According to PET-OMat-S+D3(BJ) (machine-learned potential), PtZrSi (space group Pnma, No. 62) (under uniaxial strain of +2% in the [001] direction) has a volume of 16.1 Å³/atom. As measured, unstrained PtZrSi (Pnma) has a volume of 16.17 Å³/atom (295 K, diffraction).
According to MS2, GaPt6W (space group P4/mmm, No. 123) has a volume of 14.8 Å³/atom.
According to r²SCAN, Cu7Ru (space group Fm-3m, No. 225) has a volume of 11.9 Å³/atom.
At the r²SCAN level, EuFCl (space group P4/nmm, No. 129) (under uniaxial strain of +2% in the [001] direction) shows a volume of 19.4 Å³/atom.
At the r²SCAN level, NbHf3N4 (space group Pmmm, No. 47) shows a volume of 11.3 Å³/atom.
At the r2SCAN+rVV10 level, AgAu2Y3Cd2Mg (space group Amm2, No. 38) (Amm2 atomic arrangement with 67% mixed pairs) shows a volume of 22.3 Å³/atom.
According to mBEEF, HfNbO4 (space group P-421m) has a volume of 12.1 Å³/atom.
According to MACE-MPA-0 (machine-learned potential), rock salt gallium monotelluride (space group Fm-3m, No. 225) (under an applied pressure of 2 GPa) has a volume of 25.0 Å³/atom. In experiments on GaTe (C2/m) at ambient pressure, the volume is 29.94 Å³/atom (diffraction).
At the r²SCAN level, Sn2MoO6 (space group P4_2/mnm, No. 136) shows a volume of 12.0 Å³/atom.
At the GGA-PBEsol level, Cu3BaO4 (space group Cmmm, No. 65) (under uniaxial strain of +0.75% in the [001] direction) shows a volume of 14.8 Å³/atom. Measurements on unstrained Cu3BaO4 (Cmmm) find a volume of 14.80 Å³/atom (diffraction).
According to r²SCAN, MgCdHgTe3 (space group C2221) has a volume of 34.8 Å³/atom.
At the DFT-LDA level, kesterite CZGeS (under uniaxial strain of -3% in the [110] direction) shows a volume of 17.5 Å³/atom.